formula & space group & functional & remark & result & measured \\
\hline
L21 AlTiCo2 & - & r²SCAN & - & largest atomic moment 1.11 μB; magnetisation 0.00 T; size of the spin polarisation at Fermi level 0.00 %; lead of parallel spins over the best other order -23 meV per magnetic atom & ordered moment = 0.35 μB (for Co), saturation moment per atom = 0.1875 μB (5 K, SQUID magnetometry) \\
SiTeS & P21/c, No. 14 & an optimally tuned hybrid (PBE-based) & - & tuned share of exact exchange at short range 34.0 %; spread of the Wannier function that it's tuned on 2.96 Å² & - \\
W4Ni3LiO16 & P-1, No. 2 & r²SCAN+U & - & calculated band gap 0.00 eV & - \\
CdLa3LiO6 & R-3c, No. 167 & r²SCAN0 & - & formation energy -3.04 eV/atom & - \\
vanadium pentoxide & C2/m, No. 12 & a fit to the RPA's screening (on r²SCAN's bands) & - & inverse range of the screening 1.27 Å⁻¹ & - \\
wurtzite zinc sulfide & P63mc, No. 186 & HSE06+D3 & - & magnetic moment 0.00 μB/atom & - \\
MnCd3Ag8Ge4Te8Se8 & C2, No. 5 & r²SCAN+rVV10 & the magnetic order is undecided & largest atomic moment 4.30 μB; magnetisation 0.06 T; lead of parallel spins over the best other order -8 meV per magnetic atom & - \\
Co2GeAs & Pmn21 & r²SCAN & - & density 8.52 g/cm³; energy above competing phases -11 meV/atom; cohesive energy 4.22 eV/atom; states at Fermi level 0.21 per eV per atom & - \\